First-principles data

## anatase HfO2 (I41/amd)
vdW-DF-C09 results
bulk modulus: 191 GPa
experiment: HfO2 (PbCl2 type, Pnma): bulk modulus = 340 GPa

## alpha-cristobalite SiO2 (P41212)
LDA results
volume: 12.6 Å³/atom
experiment: volume = 14.27 Å³/atom (diffraction)

## AlGaAsSb (R3m)
PBE results
lattice constant a: 4.247 Å
lattice constant c: 20.78 Å
density: 4.504 g/cm³
mean distance to the nearest neighbour: 2.545 Å

## AlGa2PAs2 (Imm2)
PET-OMat-S (machine-learned potential) results
remark: without LO-TO splitting
top optical phonon: 403 cm-1

## NiO (nickel monoxide) (P42/mmc)
PBEsol results
calculated band gap: 0.00 eV
experiment: NiO (Fm-3m): band gap = 4.2 eV (probably optical gap)

## Al2InYN4 (Pmmm)
AM05 results
remark: doubtful
mean electron mass: 0.30 m_e

## Al2PAs (F-43m)
WC results
remark: doubtful: it includes the strain energy of another functional's geometry
energy of formation: -0.53 eV/atom

## GeSi3O8 (Cmmm), under biaxial strain of +1.6% in the (001) plane
PBEsol results
calculated smallest direct gap: 3.667 eV

## TiSeTe, sheet
r2SCAN results
mean in-plane Young's modulus of the sheet: 65.41 N/m

## TiHf2SiO8 (I-4m2), ε_[110] = -1.2%, uniaxial
optB88-vdW results
volume: 11.4 Å³/atom

## Cd2SeTe (P3m1)
SCAN results
energy of formation: -0.57 eV/atom

## SnAuNi2 (Cmcm), under biaxial strain of -1.2% in the (001) plane
PBEsol results
calculated band gap: 0.00 eV

## VN (P63/mmc), on the lattice of MoN
PBEsol results
mean distance to the nearest neighbour: 2.160 Å
mean distance from the V site to its 6 nearest neighbours: 2.160 Å

## Si5Ge7N16 (P1)
GLLB-SC results
remark: doubtful
hole mass (harmonic mean over directions): 1.611 m_e

## Ti2NiCoO6 (R3)
PBEsol results
remark: not the ground state
largest spin moment on one atom: 2.379 μB

## PtTiSi (F-43m), lattice fixed to that of TiNiSi
PBEsol results
shear modulus (Hill average): 88.17 GPa
Young's modulus (Hill average): 244.4 GPa
elastic constant C11: 435.8 GPa
elastic constant C12: 316.8 GPa
elastic constant C44: 114.8 GPa